First-principles data

Calculations on tetragonal AgAs₂ in I4/mmm with PBEsol yield a theoretical band gap of 0.00 eV.

With r2SCAN, we obtain for ZrPtSi2 in Pmn21 a density of states N(E) averaged over approximately E_F ± 0.2 eV of 0.262 states/eV per atom.

Calculations on trigonal AlGaCu₂O₄ in P-3m1 (under uniaxial strain of +1% in the [0001] direction) with r2SCAN yield a theoretical band gap of 1.61 eV. Measurements on unstrained CuAl0.5Ga0.5O2 (alloy, R-3m) find a band gap of 2.84 eV (optical absorption).

Calculations on rhombohedral NbTaP₂ in R-3m with r2SCAN yield an E_f of -0.59 eV per atom.

With PBEsol, we obtain for tetragonal Ti₂CaSrO₆ in I4mm an E_f of -3.24 eV per atom.

With PBE, we obtain for FeCoCu in P3m1 a density of states N(E) averaged over approximately E_F ± 0.2 eV of 1.051 states/eV per atom, a Fermi-surface average of v_F of 2.619 10⁵ m/s, a near-E_F spin polarization of -55.74 % and a largest single-site spin moment (m_max) of 2.322 Bohr magnetons.

With r2SCAN, we obtain for rhombohedral Ge₃Si₃N₈ in R-3m (under uniaxial strain of +1.2% in the [0001] direction) a theoretical band gap of 3.05 eV.

With PBE, we obtain for L11 CuNi a total magnetic moment per atom of 0.10 μB/atom.

Calculations on cubic GaN (+1.5% (001) biaxial strain, out-of-plane dimension fixed) with Tersoff (force field) yield a strain energy per atom of 7.034 meV/atom and an average in-plane stress (σ_xx + σ_yy)/2 (tensile > 0) of 6.390 GPa.

Calculations on orthorhombic SnHfO₄ in Cmmm (+1% (001) biaxial strain, out-of-plane dimension fixed) with PBE yield a theoretical minimum direct band gap of 2.005 eV.

Calculations on tetragonal TiHfPb₂O₆ in P4/mmm (at 6 GPa) with HSE06 yield a theoretical band gap of 2.81 eV.

With r2SCAN, we obtain for monoclinic Sn₃Ge₂Si in Cm a lattice parameter a of 14.23 angstrom, a unit cell dimension b of 4.291 angstrom, a c-axis lattice parameter of 6.097 angstrom, a density of 5.210 g/cm³, a mean nearest-neighbor separation of 2.537 angstrom and an angle between the a and c axes of the conventional cell of 115.0 deg.

With PET-MAD-S 1.6 (machine-learned potential), we obtain for AuCu3-type Pd₃Lu a polycrystalline P-wave velocity of 3.999 km s⁻¹, a v_t (polycrystal) of 2.080 km s⁻¹ and a Debye temperature (elastic) of 271.5 K.

With PBEsol, we obtain for SnTiN2 in R-3m an atomic volume of 12.0 Å^3/atom.

Calculations on WNbSiGe in Pmm2 with PET-OMAD-S (machine-learned potential) (remark: without LO-TO splitting) yield a maximum zone-center phonon frequency (no LO-TO splitting) of 431 1/cm.

Calculations on W3N8 in Cmmm (-1% biaxial strain in the (100) plane) with PBE yield a lattice parameter a of 6.703 angstrom, a unit cell dimension b of 10.30 angstrom, a c-axis lattice parameter of 3.864 angstrom, a density of 8.258 g/cm³, a mean nearest-neighbor separation of 1.955 angstrom and a d_min(W–first shell) of 1.932 angstrom.